First-principles data

With DFT-r2SCAN, we obtain for CsCl-type ZrZn a ΔHf of -0.32 eV per atom.
With DFT-PBEsol, we obtain for In in Ag at 445 °C and −0.5 GPa (remark: positive pressure is hydrostatic tension) a solute-vacancy binding energy Eb of 0.0969 eV and a solute–vacancy exchange migration energy Em of 0.490 eV.
Calculations on Sc2SiI2 (R-3m) with r2SCAN+rVV10 yield an atomic volume of 28.0 Å^3/atom.
With r2SCAN+rVV10, we obtain for LaRh₂As₂ (P4/nmm) a ΔHf of -1.08 eV per atom.
Calculations on GaAlWO₆ (P4̄2₁m) with DFT-HSE06 yield a calculated minimum vertical gap between the valence and conduction bands of 2.88 eV.
With our DFT code (PBEsol), we obtain for AlN: AlN with 1 Ge, 1 O and 1 H added, and 1 Al and 2 N removed, structure 708ad9 an energy relative to the starting structure of -1.14 eV.
With DFT-r2SCAN, we obtain for sodium fluoride (P6₃/mmc) a density ρ of 2.87 g/cm^3, an energy relative to competing phases of 24 meV/atom and an E_coh of 3.91 eV per atom. Measurements on NaF (Fm-3m) find a cohesive energy of 761 kJ/mol (heats of formation). Measurements on NaF (villiaumite, cubic, Fm-3m) find a density of 2.79 g/cm³.
With DFT-r2SCAN, we obtain for a H interstitial in Zr₂Ga₃ (Fdd2) a binding energy for single-H insertion of 0.11 eV, a ΔV_rel(H_i) of 1.9 Å^3 and a net cell magnetic moment change ΔM for one added H atom of 0.00 Bohr magnetons.
Calculations on a H interstitial in GdMg₂Ni₉ (R3̄m) with DFT-r2SCAN yield a binding energy for single-H insertion of 0.07 eV, a ΔV_rel(H_i) of 3.4 Å^3 and a net cell magnetic moment change ΔM for one added H atom of 0.54 Bohr magnetons.
Calculations on Zr₃Hg (Pm3̄m) with DFT-r2SCAN yield an atomic volume of 21.7 Å^3/atom. Measurements on Zr3Hg (Pm-3n) find a volume of 21.48 Å³/atom (diffraction).
With DFT-r2SCAN, we obtain for ordered FeAs₀.₅P₀.₅ (P2₁/c) a maximum local moment m_max of 1.57 Bohr magnetons, a magnetisation μ0M of 0.00 T, a spin polarization ratio at the Fermi energy (absolute value) of 0.0 % and an energy of the lowest non-ferromagnetic order relative to the ferromagnetic state of -94 meV per magnetic atom.
Calculations on Ra₂BaTiO₅ (I4/mcm) with DFT-r2SCAN yield a density ρ of 7.07 g/cm^3, an energy relative to competing phases of 25 meV/atom and an E_coh of 5.72 eV per atom.
With HSE06+D3, we obtain for BiHg₄S₂Cl₅ (P2₁) a ΔHf of -0.70 eV per atom.
With DFT-r2SCAN, we obtain for ThPt3B (P4mm) a density ρ of 16.51 g/cm^3, an energy relative to competing phases of -33 meV/atom, an E_coh of 6.81 eV per atom and a density of states at the Fermi energy of 0.52 per eV per atom.
Calculations on HfNi₂Si₂(103) surface (I4/mmm) with RPBE yield an energy of hydrogen adsorption with the revised Perdew–Burke–Ernzerhof (RPBE) functional of -0.07 eV, a CO adsorption energy (RPBE) of -1.21 eV and a RPBE adsorption energy of H relative to that of CO of 1.15 eV.
With VASP (PBEsol with hybrid band edges), we obtain for a 4H-SiC crystal grown in hydrogen (10^−1 bar, 1800 °C, anion share 1) with Al incorporated at 10^19.6 cm⁻³ and then heat-treated at 1200 °C (remark: hydrogen from H2 or its compound with the anion, whichever gives it the lower chemical potential) a log₁₀(p/cm⁻³) of 17.17, an EA − EV of 0.354 eV and a solute supersaturation Δμ of -0.144 eV.